Simulation summary

Formula  Symmetry  Case  Theory  Remark  Result  observed
A-type yttria  P$\bar{3}$m1  -  MACE-MPA-0 (machine-learned potential)  -  G$_{VRH}$ 46.86 GPa; polycrystalline Young's modulus (Hill) 126.7 GPa; ΔE relative to Ia$\bar{3}$ 68.43 meV atom⁻¹; Poisson's ratio (Hill) 0.352; longitudinal sound velocity v$_l$ (polycrystalline) 6.164 km s⁻¹; transverse sound velocity v$_t$ of the polycrystalline aggregate 2.943 km s⁻¹  Y2O3 (Ia-3): shear modulus = 67 GPa, Young's modulus = 173 GPa, Poisson's ratio = 0.3 (polycrystal, 99.99% dense, ultrasonic pulse-echo), longitudinal speed of sound = 6.876 km/s (polycrystal, 99.99% dense, ultrasonic pulse-echo), transverse speed of sound = 3.712 km/s (polycrystal, 99.7% dense, ultrasonic)
InSc5N6  Cm  -  PET-MAD-S 1.6 (machine-learned potential)  -  G$_{VRH}$ 67.67 GPa; polycrystalline Young's modulus (Hill) 177.0 GPa; Poisson's ratio (Hill) 0.308; longitudinal sound velocity v$_l$ (polycrystalline) 7.508 km s⁻¹; transverse sound velocity v$_t$ of the polycrystalline aggregate 3.954 km s⁻¹; Θ$_D$ (elastic) 552.2 K  -
L12 PtFe$_3$  -  -  EAM (force field)  -  G$_{VRH}$ 36.02 GPa; polycrystalline Young's modulus (Hill) 100.5 GPa; second-order elastic constant C$_{11}$ 170.1 GPa; second-order elastic constant C$_{12}$ 153.4 GPa; second-order elastic constant C$_{44}$ 84.20 GPa; Poisson's ratio (Hill) 0.395  -
rhombohedral magnesium bismuth titanium oxide (MgBi$_2$TiO$_6$)  R$\bar{3}$  -  MACE-MPA-0 (machine-learned potential)  -  G$_{VRH}$ 61.35 GPa; polycrystalline Young's modulus (Hill) 152.7 GPa; second-order elastic constant C$_{11}$ 200.9 GPa; second-order elastic constant C$_{12}$ 75.99 GPa; second-order elastic constant C$_{13}$ 40.15 GPa; second-order elastic constant C$_{33}$ 185.6 GPa  -
orthorhombic CrFeNi$_2$ intermetallic  Pmmm  -  MACE-MPA-0 (machine-learned potential)  -  G$_{VRH}$ 103.5 GPa; polycrystalline Young's modulus (Hill) 262.0 GPa; highest Gamma-point phonon wavenumber of the calculated cell 287.7 cm^-1; Poisson's ratio (Hill) 0.265; longitudinal sound velocity v$_l$ (polycrystalline) 6.274 km s⁻¹; transverse sound velocity v$_t$ of the polycrystalline aggregate 3.547 km s⁻¹  -
monoclinic vanadium tantalum telluride (VTaTe$_4$)  P2/m  -  PET-OMat-S (machine-learned potential)  doubtful: it relaxed to a cell whose proportions differ from the given one's by over 8%  G$_{VRH}$ 11.48 GPa; polycrystalline Young's modulus (Hill) 27.55 GPa; Poisson's ratio (Hill) 0.200; longitudinal sound velocity v$_l$ (polycrystalline) 2.081 km s⁻¹; transverse sound velocity v$_t$ of the polycrystalline aggregate 1.275 km s⁻¹; Θ$_D$ (elastic) 136.3 K  -
Li3Sb  Fm-3m  -  PBE  -  G$_{VRH}$ 25.53 GPa; polycrystalline Young's modulus (Hill) 60.94 GPa; second-order elastic constant C$_{11}$ 46.10 GPa; second-order elastic constant C$_{12}$ 26.63 GPa; second-order elastic constant C$_{44}$ 47.57 GPa  -
orthorhombic Cd$_3$HgS$_2$Se$_2$  Pmm2  -  PET-MAD-S 1.6+D3(BJ) (machine-learned potential)  -  G$_{VRH}$ 13.66 GPa; polycrystalline Young's modulus (Hill) 37.87 GPa; Poisson's ratio (Hill) 0.386; longitudinal sound velocity v$_l$ (polycrystalline) 3.541 km s⁻¹; transverse sound velocity v$_t$ of the polycrystalline aggregate 1.524 km s⁻¹; Θ$_D$ (elastic) 171.3 K  -
chalcopyrite copper gallium telluride  I$\bar{4}$2d  -  PBEsol  -  G$_{VRH}$ 26.83 GPa; polycrystalline Young's modulus (Hill) 69.45 GPa; second-order elastic constant C$_{11}$ 79.50 GPa; second-order elastic constant C$_{12}$ 45.09 GPa; second-order elastic constant C$_{13}$ 44.57 GPa  Young's modulus = 60.4 GPa (chalcopyrite, ultrasound)
PdPt3Ni4Si8  Pm  -  PET-OMat-S (machine-learned potential)  -  G$_{VRH}$ 61.23 GPa; polycrystalline Young's modulus (Hill) 163.3 GPa; Poisson's ratio (Hill) 0.333; longitudinal sound velocity v$_l$ (polycrystalline) 5.311 km s⁻¹; transverse sound velocity v$_t$ of the polycrystalline aggregate 2.656 km s⁻¹; Θ$_D$ (elastic) 370.1 K  -
cubic PZO  Pm$\bar{3}$m  on the lattice of PbTiO3  PBE  -  G$_{VRH}$ 115.0 GPa; polycrystalline Young's modulus (Hill) 305.9 GPa; second-order elastic constant C$_{11}$ 573.5 GPa; second-order elastic constant C$_{12}$ 164.5 GPa; second-order elastic constant C$_{44}$ 76.60 GPa  -
sphalerite-type cadmium selenide  -  -  WC  -  G$_{VRH}$ 15.35 GPa; polycrystalline Young's modulus (Hill) 42.00 GPa; second-order elastic constant C$_{11}$ 64.67 GPa; second-order elastic constant C$_{12}$ 47.26 GPa; second-order elastic constant C$_{44}$ 22.44 GPa  CdSe (F-43m): Young's modulus = 53 GPa (film, on GaSb (211)B substrate, nanoindentation); CdSe (P63mc): shear modulus = 15.3 GPa